Simulation summary

| crystal | symmetry | case | theory | remark | result | observed |
|---|---|---|---|---|---|---|
| tetragonal Zr3Ti4Al13 | #123 | - | r²SCAN | - | theoretical VBM–CBM gap 0.00 eV | - |
| trigonal SrZr2ON2 | #164 | (01-12)-oriented surface | r²SCAN | - | surface formation energy 1.03 J/m^2 | - |
| orthorhombic SrNiO2 | #62 | - | HSE | - | theoretical VBM–CBM gap 3.84 eV | - |
| K2NiWO2(PO4)2 | P41212 | - | r2SCAN+U | - | density 4.00 g cm⁻³; decomposition energy (negative if stable) -24 meV atom⁻¹ | - |
| ilmenite-type NaNbO3 | #148 | - | HSE06+D3 | - | E_f -2.60 eV atom⁻¹ | NaNbO3 (Pbcm): formation enthalpy -1315.9 kJ/mol (298 K) |
| trigonal Bi3SCl7 | #156 | - | r2SCAN+D4 | - | density 4.48 g cm⁻³; decomposition energy (negative if stable) 27 meV atom⁻¹ | - |
| monoclinic YBiO4 | #13 | Cr replacing Y (CrY) | derived from HSE06, and from the study of a defect (r2SCAN, against HSE06's band edges) | - | energy separation between the chromium acceptor level and the closer band edge 0.07 eV | - |
| orthorhombic Ca6HfO8 | #65 | - | HSE | - | magnetic moment 0.00 Bohr magnetons per atom | - |
| tetragonal KAgO | #139 | (110)-oriented surface | RPBE | relaxed again to a volume 10% larger than its try's | adsorption energy of atomic hydrogen at the GGA-RPBE level 0.17 eV | - |
| K2TlIn9Ga6O24 | C2/m | - | r²SCAN | - | decomposition energy (negative if stable) 45 meV atom⁻¹ | - |
| alpha-quartz SiO2 | - | (01-11)-oriented surface | GGA-PBEsol | - | surface formation energy 1.09 J/m^2 | SiO2 (quartz, P3121): mean surface energy 0.78 J/m² (powder) |
| rhombohedral Ge4TeSe3 | #160 | - | r2SCANh | - | E_f -0.11 eV atom⁻¹ | - |
| triclinic Lu16O23 | #1 | (-131)-oriented surface | r²SCAN | may be polar | surface formation energy 1.14 J/m^2 | - |
| alpha-Gd2Si2O7 | - | - | r2SCAN+U ΔSCF, scaled to measurement | - | est. first 4f-to-5d transition energy of Ce(III) in absorption 3.64 eV | - |
| triclinic Ca3Ag8BeV16O48 | #1 | (101)-oriented surface | r²SCAN | perhaps lowered by a distortion | surface formation energy 0.62 J/m^2 | - |
| Sr3Ni4Ir2As6 | Immm | (130) surface, no spin | r²SCAN | - | surface formation energy 0.61 J/m^2 | - |
| trigonal Nb4Mo10P7S14 | #150 | - | r2SCAN+rVV10 | - | mean atomic volume 17.4 Å³/atom | - |
| triclinic CuGaCOCl4 | #2 | (001)-oriented surface | r2SCAN+rVV10 | - | surface formation energy 0.10 J/m^2 | - |
| Rh3Pt2Ga2 | Ibam | - | r²SCAN | - | magnetic moment 0.00 Bohr magnetons per atom | - |
| Rb4La4Ta6ReSbO28 | P1 | - | r2SCANh | - | theoretical VBM–CBM gap 1.71 eV | - |
| CoNi2 | Immm | (110) surface | RPBE | - | adsorption energy of atomic oxygen at the GGA-RPBE level 0.21 eV | - |
| trigonal As2Te3 | #163 | - | r2SCAN+rVV10 | - | E_f 0.02 eV atom⁻¹ | As2Te3 (monoclinic, C2/m): formation enthalpy -37.7 kJ/mol (298.15 K) |
| orthorhombic BaGe2 | #62 | (001)-oriented surface | r²SCAN | - | valence band maximum below the vacuum level 3.16 eV | - |
| trigonal LaWCoNiSi2 | #156 | - | GGA-PBEsol | - | E_f -0.56 eV atom⁻¹ | - |
| rhombohedral ScTaC2 | #166 | (10-14)-oriented surface, slab: large | BEEF-vdW, on RPBE's structures | - | H adsorption energy (BEEF-vdW) -0.61 eV | - |
| face-centered cubic Pb | - | - | r²SCAN | - | theoretical VBM–CBM gap 0.00 eV | band gap 0 eV (a metal, no gap) |
| Cs7SiAs7S15 | P1 | - | r2SCAN+rVV10 | - | mean atomic volume 31.5 Å³/atom | - |
| hexagonal Ba2AgPb2AsTe3 | #187 | neutral missing Ag atom (VAg), Ag-rich limit | r2SCAN+rVV10 | - | E_f 0.54 eV | - |
| triclinic LiTeOF5 | #1 | - | r2SCAN+rVV10 | - | E_f -2.24 eV atom⁻¹ | - |
| CdSi12O24 | Cm | - | r²SCAN | - | density 2.25 g cm⁻³; decomposition energy (negative if stable) 37 meV atom⁻¹; cohesive energy 6.29 eV atom⁻¹ | - |
| orthorhombic NdGaO3 | #62 | (121)-oriented surface, atoms: as cut, against: InP | r²SCAN | 4f levels left out | semilocal IP 8.11 eV; CBM depth below vacuum (semi-local functional) 3.59 eV; E_CBM − E_CBM(InP) at the semi-local DFT level 0.75 eV; semilocal valence band offset (hole barrier) from InP 2.74 eV; limiting barrier height for carriers from InP without a hybrid functional 0.75 eV | - |
| monoclinic Zr4N3 | #12 | - | r²SCAN | - | theoretical VBM–CBM gap 0.00 eV | - |